{"compound": "rock-salt TiC", "space_group": "Fm-3m", "system": "+1% uniaxial strain along [110]", "method": "TPSS", "V/N [Å³/atom]": 10, "measured": "unstrained TiC (Fm-3m): volume 10.13 Å³/atom (diffraction)"}
{"compound": "Sr4Bi2O", "space_group": "I4/mmm", "method": "HSE", "calculated energy band gap [eV]": 1.4}
{"compound": "BaSrZnSi", "space_group": "R3m", "method": "PET-OMat-S (machine-learned potential)", "lowest q = 0 optical phonon frequency ν_opt (minus sign if imaginary) [cm-1]": 78.46}
{"compound": "CuBaAs₂", "space_group": "No. 63", "system": "-0.5% biaxial strain in the (001) plane", "method": "PET-MAD-S 1.6 (machine-learned potential)", "V/N [Å³/atom]": 23}
{"compound": "2Ha-TaSe₂", "system": "-1.6% uniaxial strain along [1-100]", "method": "rev-vdW-DF2", "density of electronic states g(E) within roughly 0.2 eV on either side of the Fermi level [states/eV per atom]": 0.828, "strain energy [meV per atom]": 2.384, "tension-positive uniaxial stress [GPa]": -2.148}
{"compound": "PbPtYLi", "space_group": "No. 216", "method": "GGA-PBEsol", "elastic stiffness constant C44 [GPa]": 64.93, "ν_VRH": 0.287, "polycrystalline longitudinal elastic wave velocity v_l [km/s]": 3.809, "transverse acoustic velocity v_T in polycrystalline form [km/s]": 2.083, "Θ_D (elastic) [K]": 258.7}
{"compound": "ordered In₀.₄Ga₀.₆N", "space_group": "No. 119", "method": "GFN1-xTB (tight binding)", "polycrystalline shear modulus in the Voigt-Reuss-Hill approximation [GPa]": 42.03, "E_VRH [GPa]": 109.1, "elastic stiffness constant C11 [GPa]": 154.9, "elastic stiffness constant C12 [GPa]": 44.56, "elastic stiffness constant C13 [GPa]": 71.25, "elastic stiffness constant C33 [GPa]": 125.7}
{"compound": "IrLiS₂", "space_group": "No. 156", "method": "GGA-PBEsol", "V/N [Å³/atom]": 17}
{"compound": "1T-HfSe2", "space_group": "P-3m1", "system": "+1.5% biaxial strain in the (0001) plane", "method": "HSE06+D3(BJ)", "calculated min. direct gap [eV]": 2.153, "measured": "unstrained HfSe2 (1T, P-3m1): smallest direct gap 2.02 eV (reflectivity)"}
{"compound": "CaZn4", "space_group": "I4/mmm", "method": "PET-MAD-S 1.6 (machine-learned potential)", "remark": "doubtful: it relaxed to a cell whose proportions differ from the given one's by over 8%", "polycrystalline shear modulus in the Voigt-Reuss-Hill approximation [GPa]": 25.21, "E_VRH [GPa]": 65.83, "elastic stiffness constant C11 [GPa]": 97.15, "elastic stiffness constant C12 [GPa]": 24.02, "elastic stiffness constant C13 [GPa]": 47.66, "elastic stiffness constant C33 [GPa]": 74.84}
{"compound": "ordered CdGe₀.₅Si₀.₅As₂", "space_group": "No. 82", "method": "GGA-PBEsol", "elastic stiffness constant C33 [GPa]": 82.73, "elastic stiffness constant C44 [GPa]": 41.33, "ν_VRH": 0.293, "polycrystalline longitudinal elastic wave velocity v_l [km/s]": 4.417, "transverse acoustic velocity v_T in polycrystalline form [km/s]": 2.391, "Θ_D (elastic) [K]": 274.3}
{"compound": "TaSi₂C₃", "space_group": "No. 156", "method": "PET-OMAD-S (machine-learned potential)", "polycrystalline shear modulus in the Voigt-Reuss-Hill approximation [GPa]": 91.04, "E_VRH [GPa]": 237.9, "elastic stiffness constant C11 [GPa]": 379.1, "elastic stiffness constant C12 [GPa]": 97.04, "elastic stiffness constant C13 [GPa]": 118.8, "elastic stiffness constant C33 [GPa]": 419.6}
{"compound": "NbPtAl2", "space_group": "P4/mmm", "system": "+1.5% uniaxial strain along [001]", "method": "WC", "calculated energy band gap [eV]": 0.0}
{"compound": "InGa2N3", "space_group": "P3m1", "system": "+1.2% biaxial strain in the (0001) plane", "method": "GLLB-SC", "calculated min. direct gap [eV]": 1.184}
{"compound": "ZnCoTi", "space_group": "No. 63", "method": "GGA-PBEsol", "remark": "without LO-TO splitting", "highest optical phonon frequency at Γ [cm-1]": 307}
{"compound": "HgSnS₂", "space_group": "No. 160", "method": "r²SCAN", "calculated density [g/cc]": 5.991, "mean NN distance [angstrom]": 2.612, "a-axis length [angstrom]": 4.060, "lattice parameter c [angstrom]": 22.34, "avg. NN distance at the Sn site (5 neighbors) [angstrom]": 2.979}
{"compound": "InZnCuTi", "space_group": "No. 216", "method": "MACE-MPA-0 (machine-learned potential)", "lowest q = 0 optical phonon frequency ν_opt (minus sign if imaginary) [cm-1]": 116.0}
{"compound": "AgCuHgSiSe4", "space_group": "I-4", "method": "GGA-PBEsol", "lowest q = 0 optical phonon frequency ν_opt (minus sign if imaginary) [cm-1]": 24.74, "average lattice thermal conductivity at 300 K [W/m·K]": 0.881, "c-axis lattice thermal conductivity at 300 K [W/m·K]": 0.760, "κ_l,avg (300 K, no isotope scattering) [W/m·K]": 0.886}
{"compound": "ordered GaAs₀.₈Sb₀.₂", "space_group": "No. 119", "method": "optB86b-vdW", "remark": "doubtful: it includes the strain energy of another functional's geometry", "formation enthalpy [eV atom⁻¹]": -0.3}
{"compound": "MgP₄O₈", "space_group": "No. 2", "method": "MACE-MPA-0 (machine-learned potential)", "V/N [Å³/atom]": 15}
{"compound": "VBiTe", "space_group": "Pmn21", "method": "SevenNet-0 (machine-learned potential)", "remark": "not the ground state", "formation enthalpy [eV atom⁻¹]": -0.1}
{"compound": "ordered Ta₀.₅Nb₀.₅Mo₃", "space_group": "No. 123", "system": "-1% biaxial strain in the (100) plane", "method": "r²SCAN", "V/N [Å³/atom]": 16}
{"compound": "Pd₄Si", "space_group": "No. 65", "method": "GGA-PBEsol", "lowest q = 0 optical phonon frequency ν_opt (minus sign if imaginary) [cm-1]": 99.69, "total EPC strength λ": 0.174, "electron MFP at 300 K [nm]": 16.19}
{"compound": "K4BeBi2", "space_group": "R-3m", "method": "GGA-PBEsol", "polycrystalline shear modulus in the Voigt-Reuss-Hill approximation [GPa]": 4.79, "E_VRH [GPa]": 12.78, "elastic stiffness constant C11 [GPa]": 22.77, "elastic stiffness constant C12 [GPa]": 8.16, "elastic stiffness constant C13 [GPa]": 5.31, "elastic stiffness constant C33 [GPa]": 33.77}
{"compound": "B₃PAsSb", "space_group": "No. 156", "method": "GGA-PBEsol", "transverse acoustic velocity v_T in polycrystalline form [km/s]": 4.770, "Θ_D (elastic) [K]": 643.1}
{"compound": "ordered Cs₀.₅Rb₁.₅Te", "space_group": "No. 115", "method": "WC", "harmonic average of the effective mass of holes over crystal directions [m0]": 1.950, "polycrystalline shear modulus in the Voigt-Reuss-Hill approximation [GPa]": 5.18, "E_VRH [GPa]": 13.59, "elastic stiffness constant C11 [GPa]": 18.89, "elastic stiffness constant C12 [GPa]": 9.32}
{"compound": "Ag₂LiMg₄", "space_group": "No. 166", "system": "on the lattice of Mg4PdAg2", "method": "r²SCAN", "density of electronic states g(E) within roughly 0.2 eV on either side of the Fermi level [states/eV per atom]": 0.336}
{"compound": "Li₆Br₂I₃Cl", "space_group": "No. 1", "method": "GGA-PBEsol", "V/N [Å³/atom]": 27}
{"compound": "InNiBa", "space_group": "No. 194", "method": "GGA-PBEsol", "lowest q = 0 optical phonon frequency ν_opt (minus sign if imaginary) [cm-1]": 55.15}
{"compound": "NbKO₃", "space_group": "No. 148", "method": "r²SCAN", "static dielectric constant ε_0": 12, "measured": "NbKO3 (perovskite, Amm2): static permittivity 700 (298 K)"}
{"compound": "K2NiF4-type Ca₂SiO₄", "space_group": "No. 139", "system": "+3% biaxial strain in the (100) plane", "method": "HSE", "calculated energy band gap [eV]": 6.1}
{"compound": "CsRbH2I4", "space_group": "I422", "method": "LDA", "elastic stiffness constant C13 [GPa]": 9.62, "elastic stiffness constant C33 [GPa]": 14.44, "elastic stiffness constant C44 [GPa]": 3.88, "ν_VRH": 0.329, "polycrystalline longitudinal elastic wave velocity v_l [km/s]": 2.206, "transverse acoustic velocity v_T in polycrystalline form [km/s]": 1.115}